Simulation summary

Pb4NiTb (Cmcm, orthorhombic) by PBE => lattice constant a 4.332 Å, lattice constant b 21.85 Å, lattice constant c 6.740 Å
K2SeO (P6_3mc, hexagonal), -1.6% uniaxial strain along [0001] by LDA => lattice constant a 4.654 Å, lattice constant c 9.611 Å, density 3.189 g/cm³, mean distance to the nearest neighbour 2.350 Å, shortest distance from K to its first shell of neighbours 2.733 Å, longest distance from K to its first shell of neighbours 3.440 Å
Pb3HfTi2O9 (Cmmm) by LDA => lattice constant a 5.586 Å, lattice constant b 16.75 Å, lattice constant c 3.975 Å, density 9.284 g/cm³, mean distance to the nearest neighbour 2.076 Å
YBa2Cu3O7 (Pmmm), +1% uniaxial strain along [100] by PBEsol => lattice constant a 3.844 Å, lattice constant b 3.853 Å, lattice constant c 11.51 Å, density 6.489 g/cm³, mean distance to the nearest neighbour 2.079 Å, shortest distance from Ba to its first shell of neighbours 2.732 Å; vs experimental value: YBa2Cu3O7 (Pmmm): a = 3.821, b = 3.885, c = 11.676 Å (diffraction, on the paper's own axes); unstrained YBa2Cu3O7 (Pmmm): density = 6.38 g/cm³ (theoretical (fully dense) density)
Bi3Sb (R3m, rhombohedral), +1% biaxial strain in the (0001) plane by PBEsol => lattice constant a 4.524 Å, lattice constant c 22.77 Å, density 9.243 g/cm³, mean distance to the nearest neighbour 3.053 Å, shortest distance from Sb to its first shell of neighbours 3.027 Å, longest distance from Sb to its first shell of neighbours 3.383 Å
Mn4TaSc (P-6m2, hexagonal), +1.6% biaxial strain in the (0001) plane by PBEsol => lattice constant a 4.848 Å, lattice constant c 7.745 Å, density 9.387 g/cm³, mean distance to the nearest neighbour 2.500 Å, shortest distance from Sc to its first shell of neighbours 2.781 Å, longest distance from Sc to its first shell of neighbours 2.961 Å
Cu2MnSn (Ama2), +1% uniaxial strain along [100] by PBEsol (remark: not the ground state) => lattice constant a 4.305 Å, lattice constant b 9.427 Å, lattice constant c 5.529 Å, density 8.901 g/cm³, mean distance to the nearest neighbour 2.601 Å, shortest distance from Cu to its first shell of neighbours 2.546 Å
ordered Sn0.3Ge0.3Si0.4 (Imm2, orthorhombic), -0.75% uniaxial strain along [010] by PBE => lattice constant a 4.147 Å, lattice constant b 4.147 Å, lattice constant c 29.79 Å, density 4.449 g/cm³, mean distance to the nearest neighbour 2.508 Å, shortest distance from Sn to its first shell of neighbours 2.589 Å